Calculated properties

Tl2FeSe2 (C2/m, #12) by DFT (r2SCAN) → magnetic moment 0.00 μ_B/atom
NdZrAs (P4/nmm, #129) by r2SCAN+rVV10 → density ρ 7.24 g/cc, energy above the convex hull of competing phases 44 meV/atom, DOS at EF 0.54 per eV per atom
rhombohedral perovskite LaMnO3 by r2SCAN+U → mean atomic volume 12.1 Å³ per atom [experiment: volume 11.60 Å³/atom (diffraction)]
Cs10Cu9Br6Cl14 (Imm2, #44) by DFT (r2SCAN) (remark: the magnetic order is undecided) → largest local moment 0.18 μB, saturation magnetic polarisation Js 0.01 T, absolute DOS spin polarization at EF 89 %, lowest energy among non-FM spin configurations, referenced to FM 1 meV per magnetic atom
CsCuMnF6 (C2/c, #15) by r2SCAN+U → largest local moment 3.26 μB, saturation magnetic polarisation Js 0.00 T, lowest energy among non-FM spin configurations, referenced to FM -30 meV per magnetic atom
Sr2CuTaO6 (I4/m, #87) by hybrid DFT (HSE06) → mean atomic volume 12.1 Å³ per atom
Cs3CuO3 (C2/m, #12) by r2SCAN+rVV10 → ΔEf -1.15 eV per atom
Nb5Ga4 (P6_3/mcm, #193) by DFT (PBE) → ΔEf -0.35 eV per atom
RbFeF4 (P4/mbm, #127) by r2SCAN+U → density ρ 3.89 g/cc
Li3BN2 (C2/c) by DFT (r2SCAN) → mean atomic volume 9.2 Å³ per atom [experiment: Li3BN2 (P42/mnm): volume 9.45 Å³/atom (diffraction)]
Th4Ni3Pt (Amm2, #38) by DFT (r2SCAN) → ΔEf -0.60 eV per atom
KBi2CuS4 (Cmc2_1, #36) by r2SCAN+rVV10 → ΔEf -0.66 eV per atom
NaWF4 (P2/c, #13) by r2SCAN+U → calculated direct band gap 3.40 eV
AgCrSe2 (R-3m, #166) by r2SCAN+rVV10 → shear modulus of elasticity 23 GPa, Young's modulus (Y) 63 GPa
EuPt5InP2 (P4/mmm) by DFT (r2SCAN) → largest local moment 6.71 μB, saturation magnetic polarisation Js 0.00 T, absolute DOS spin polarization at EF 0.0 %, lowest energy among non-FM spin configurations, referenced to FM -1 meV per magnetic atom
LiTaF6 (R-3, #148) by DFT (r2SCAN) → density ρ 4.71 g/cc, energy above the convex hull of competing phases -75 meV/atom, cohesive energy (E_coh) 5.34 eV per atom
AgNbI6 (P-31c, #163) by hybrid DFT (HSE06) → calculated band gap 1.00 eV
SrCa2MnN3 (P2_1/m, #11) by DFT (r2SCAN) → density ρ 3.69 g/cc, energy above the convex hull of competing phases 34 meV/atom, cohesive energy (E_coh) 4.32 eV per atom, DOS at EF 0.26 per eV per atom
tetragonal scheelite BiVO4 by r2SCAN+U → bulk modulus K 139 GPa [experiment: BiVO4 (C2/c): bulk modulus 150 GPa]
CsLaTa2O7 (P4/mmm) by r2SCAN+rVV10 → magnetic moment 0.00 μ_B/atom
La2Os2I (P6_3/mmc, #194) by r2SCAN+rVV10 → mean atomic volume 28.7 Å³ per atom
Be3B2O6 (Cm, #8) by DFT (r2SCAN) → density ρ 3.10 g/cc, cohesive energy (E_coh) 6.44 eV per atom
PuOF (P4/nmm, #129) by DFT (r2SCAN) → magnetic moment 0.00 μ_B/atom
Cs3Ca2H7 (I4/mmm) by DFT (PBE) → ΔEf -0.36 eV per atom